Formula	Space group	Theory	Remark	Result	measured
hexagonal Ti4CoC3	P6_3/mmc, No. 194	r2SCAN meta-GGA	-	largest local moment 1.40 μB; μ_0M_s 0.10 T; absolute value of the spin polarization at E_F 17 %; energy gain of the FM state over the most stable alternative spin configuration 7 meV per magnetic atom	-
CoIrGe2	Pmn21	r2SCAN meta-GGA	-	largest local moment 0.93 μB; absolute value of the spin polarization at E_F 0.0 %	-
RbGdS2	R-3m	DFT (PBE)	-	largest local moment 6.89 μB; μ_0M_s 0.00 T; energy gain of the FM state over the most stable alternative spin configuration -4 meV per magnetic atom	-
orthorhombic NaEuW2O6	Imm2, No. 44	r2SCAN meta-GGA	-	largest local moment 6.74 μB; μ_0M_s 0.66 T; absolute value of the spin polarization at E_F 8 %; energy gain of the FM state over the most stable alternative spin configuration 0.0 meV per magnetic atom	-
orthorhombic Na5Fe3O8	Cmm2, No. 35	r2SCAN+U	-	largest local moment 3.91 μB	-
orthorhombic Cs2CoP2	Cmcm, No. 63	r2SCAN meta-GGA	the magnetic order is undecided	largest local moment 1.18 μB; μ_0M_s 0.00 T; absolute value of the spin polarization at E_F 0.0 %; energy gain of the FM state over the most stable alternative spin configuration -1 meV per magnetic atom	-
trigonal Sr2CrMn2P3	P3m1, No. 156	r2SCAN meta-GGA	-	largest local moment 3.90 μB; μ_0M_s 0.00 T; absolute value of the spin polarization at E_F 0.0 %; energy gain of the FM state over the most stable alternative spin configuration -236 meV per magnetic atom	-
Ba2YbRuO6	Fm-3m	r2SCAN meta-GGA	-	largest local moment 1.55 μB; μ_0M_s 0.00 T; energy gain of the FM state over the most stable alternative spin configuration -31 meV per magnetic atom	ordered moment = 2.57 μB (for Ru, 10 K, neutron powder diffraction)